Computed values

| Compound | Symmetry | Case | Functional | Remark | Result | experiment |
|---|---|---|---|---|---|---|
| δ-FeSe | - | - | DFT-PBEsol | - | cell volume per atom 15.8 Å³/atom | volume 17.02 Å³/atom (diffraction) |
| AlMoCo4 | F-43m | - | EAM (force field) | - | longitudinal sound velocity vl (polycrystalline) 5.442 km s⁻¹; transverse elastic wave velocity in the polycrystal 2.816 km s⁻¹; elastic Debye temperature θD 396.6 K | - |
| ordered Cd0.5Zn0.5S0.5Se0.5 | P3m1, #156 | - | DFT-r2SCAN | - | harmonic mean of the directional hole effective masses 0.393 mₑ | - |
| Ba3HfSn2O9 | Pmmm, #47 | at the lattice parameters of Ba3HfTi2O9 | DFT-PBE | - | electron band mass 0.27 mₑ | - |
| V4AlC3 MAX phase | - | - | DFT-PBE | - | density of states N(E) averaged over approximately EF ± 0.4 eV 0.420 states/eV per atom | - |
| cubic RbCdF3 | Pm-3m | - | SevenNet-0 (machine-learned potential) | - | cell volume per atom 18.3 Å³/atom | - |
| ScTaV2Re2 | Imm2, #44 | [001]–[010] shear strain: +2.25% | DFT-r2SCAN | - | density of states N(E) averaged over approximately EF ± 0.2 eV 0.408 states/eV per atom | - |
| InGa6Sb7 | R3m, #160 | under uniaxial strain of -2% in the [11-20] direction | DFT-PBE | - | cell volume per atom 30.6 Å³/atom | - |
| Tl2MnGeTe4 | I-42m, #121 | - | DFT-PBE | doubtful: it includes the strain energy of another functional's geometry | formation energy -0.17 eV/atom | - |
| ordered Sn0.5GeSi1.5N4 | Pm, #6 | - | DFT-PBE | - | cell volume per atom 12.2 Å³/atom | - |
| ordered GaP0.25As0.5Sb0.25 | R3m, #160 | - | DFT-PBEsol | - | formation energy -0.25 eV/atom | - |
| AgF2 | Fm-3m, #225 | - | PBE+D3(BJ) | - | calculated density 6.114 g/cc; mean nearest-neighbour distance 2.343 Å; lattice parameter along the a axis 5.411 Å; shortest distance between silver and a neighbouring atom 2.343 Å | AgF2 (orthorhombic, Pbca): density 5.942 g/cm³ |
| HfSnS2Se2 | P3m1 | - | r2SCAN+D3(BJ) | - | harmonic mean of the directional hole effective masses 0.346 mₑ | - |
| NiAs-type MgTe | P63/mmc | +2% biaxial strain in the (10-10) plane | SevenNet-l3i5+D3(BJ) (machine-learned potential) | - | E(ε) − E(0) 4.931 meV atom⁻¹; average in-plane stress (tensile positive) 1.526 GPa | - |
| PdAu | Pm-3m, #221 | at the lattice parameters of PdCu | WC | - | calculated band-gap energy 0.00 eV | - |
| NbP | P63/mmc | started as wurtzite | revPBE | doubtful: it includes the strain energy of another functional's geometry | energy difference ΔE with respect to the I41md phase 426.5 meV atom⁻¹ | - |
| ordered GaTe0.5Se0.5 | P3m1, #156 | (0001)-plane biaxial strain: -0.8% | PBE+D3(BJ) | - | lowest q = 0 optical phonon frequency ν_opt (minus sign if imaginary) 20.61 cm-1 | - |
| Ge2Ga2Te5 | P-3m1 | - | LDA (VWN) | - | density of states N(E) averaged over approximately EF ± 0.2 eV 0.387 states/eV per atom | - |
| Bi2O3 | Fd-3m, #227 | - | MACE-MPA-0+D3(BJ) (machine-learned potential) | - | formation energy -1.38 eV/atom | Bi2O3 (P21/c): formation enthalpy -573.9 kJ/mol |
| In6PAs2Sb3 | P3m1, #156 | - | DFT-r2SCAN | without LO-TO splitting | maximum zone-center phonon frequency (no LO-TO splitting) 302 cm-1 | - |
| HfV4C3 | P6_3/mmc, #194 | under uniaxial strain of +2% in the [0001] direction | optB88-vdW | - | density of states N(E) averaged over approximately EF ± 0.4 eV 0.708 states/eV per atom | - |
| ZrI4 | P-43m, #215 | (001)-plane biaxial strain: +2% | GW (G0W0 from PBE) | - | calculated band-gap energy 4.21 eV | - |
| ordered Sn0.5Si0.5O2 | C2, #5 | - | MACE-MPA-0 (machine-learned potential) | - | cell volume per atom 18.8 Å³/atom | - |
| Li2SnMoO6 | R-3, #148 | under biaxial strain of -4.5% in the (0001) plane, other dimensions fixed | DFT (LDA) | without LO-TO splitting | maximum zone-center phonon frequency (no LO-TO splitting) 906 cm-1 | - |